First-principles data

r2SCAN gives Ba8Ta15TcO47F (P1) (remark: the magnetic order is undecided) a maximum atomic magnetic moment μ_max of 1.63 μ_B, a magnetization of 0.03 T and an energy change from FM to the most stable non-FM ordering of 0.0 meV per magnetic atom.
r2SCAN gives Ca4SnAs4 (P2_12_12_1) an atomic volume of 26.0 Å3/atom.
r2SCAN gives a (102)-oriented SrAcAlTiO6 surface (P4/nmm) an E_vac − E_VBM of 6.46 eV.
HSE06 predicts that zinc nitride (R-3m) has a theoretical minimum direct energy gap of 0.28 eV. Measurements on Zn3N2 (cubic anti-bixbyite, Ia-3) find a band gap of 1.2 eV (film, optical transmittance and reflectance).
HSE06 gives Zn2GaO2N (Cmc2_1) an atomic volume of 11.8 Å3/atom.
r2SCAN+rVV10 gives β-indium monoselenide a theoretical density of 5.47 g/cc, an energy relative to the most stable decomposition products of -42 meV atom⁻¹ and an E_coh per atom of 3.32 eV per atom. In experiments on it, the density is 5.55 g/cm³ (hexagonal).
r2SCAN predicts that Hf8C3N4 (C2/m) has a theoretical density of 13.22 g/cc, an energy relative to the most stable decomposition products of 23 meV atom⁻¹, an E_coh per atom of 7.75 eV per atom and an electronic DOS g(E_F) of 0.18 per eV per atom.
r2SCAN gives the (11-1) surface of Cs3TiS3 (C2/m) an E_vac − E_VBM of 1.11 eV.
r2SCAN gives a (211)-oriented Nb10ZnAl4 surface (P4_2/mnm) a surface energy per unit area of 2.49 J/m².
r2SCANh gives chalcopyrite-ordered In0.5Ga0.5As an atomic volume of 25.2 Å3/atom.
r2SCAN gives willemite-II Si3N4 (I-43d) an atomic volume of 9.5 Å3/atom. Experiment gives Si3N4 (P63/m) a volume of 10.39 Å³/atom (150 K, diffraction).
r2SCAN+rVV10 predicts that SrMgTe2 (I4/mcm) has a formation energy per atom of -1.44 eV per atom.